Simulation summary

- LiGaO2 (space group I-42d, tetragonal): r²SCAN V/N 10.7 A^3/atom [lab value: LiGaO2 (Pna21): volume 10.75 Å³/atom (diffraction)]
- YFe2Ga2C (space group P4/mmm, tetragonal): LDA V/N 12.9 A^3/atom
- Sc2CF2 (space group P-3m1, trigonal): rVV10 V/N 12.6 A^3/atom
- ordered In0.6Al0.4As (space group I-4m2, tetragonal): r²SCAN V/N 26.1 A^3/atom
- Au2Ga2S3Se (space group P3m1, trigonal), P = 3 GPa: rVV10 V/N 23.2 A^3/atom
- Li2SrSe2 (space group P-3m1): PBEsol+D3(BJ) V/N 21.6 A^3/atom
- Sr2AlNbO6 (space group Fm-3m, cubic), +3% uniaxial strain parallel to [111]: r²SCAN+D3(BJ)+SOC V/N 11.9 A^3/atom
- delafossite PtCoO2, biaxial ε_∥ = +1.5%, (10-10) plane: r²SCAN V/N 10.4 A^3/atom
- MnHgSe2 (space group R-3m): r²SCAN V/N 24.3 A^3/atom
- Co2RhAl3 (space group P4/mmm, tetragonal): PBEsol V/N 11.9 A^3/atom
- Ba2Ag2S2Se (space group C2/m), +1.5% biaxial strain in the (001) plane: HSE06 V/N 29.7 A^3/atom
- MgLaPd2Ge2 (space group P-3m1, trigonal): r²SCAN V/N 19.5 A^3/atom
- SrGa4Se7 (space group C2/c, monoclinic): PBEsol V/N 27.6 A^3/atom
- MnCo (space group Pmma), at 8 GPa: HSE06 V/N 9.6 A^3/atom
- Ti2N (space group P63/mmc, hexagonal): PBEsol V/N 12.2 A^3/atom [lab value: Ti2N (I41/amd): volume 12.58 Å³/atom (diffraction)]
- Li2MgH4 (space group I4/mmm, tetragonal): WC V/N 10.3 A^3/atom
- Cs4Au2PSb (space group Amm2, orthorhombic): PBEsol V/N 37.0 A^3/atom
- Zn2SeTe (space group R-3m): r²SCAN V/N 21.1 A^3/atom
- Mg2Mn2S3Se (space group R3m): PBEsol (remark: not the ground state) V/N 22.7 A^3/atom
- SnGe5 (space group Imm2, orthorhombic), biaxial ε_∥ = +1.5%, (010) plane: PBEsol V/N 25.2 A^3/atom
- Ca2CuAl7 (space group P4mm): r²SCAN+SOC V/N 19.8 A^3/atom
- Mg5AsP7 (space group Cm): PET-OMAD-S (machine-learned potential) V/N 18.4 A^3/atom
- pyrite-type SiO2 (space group Pa-3), at 1.5 GPa: BKS (force field) V/N 7.1 A^3/atom [lab value: SiO2 (P3221) at ambient pressure: volume 12.57 Å³/atom (diffraction)]
- HfMoC (space group Fmmm, orthorhombic): PET-OMat-S (machine-learned potential) V/N 13.1 A^3/atom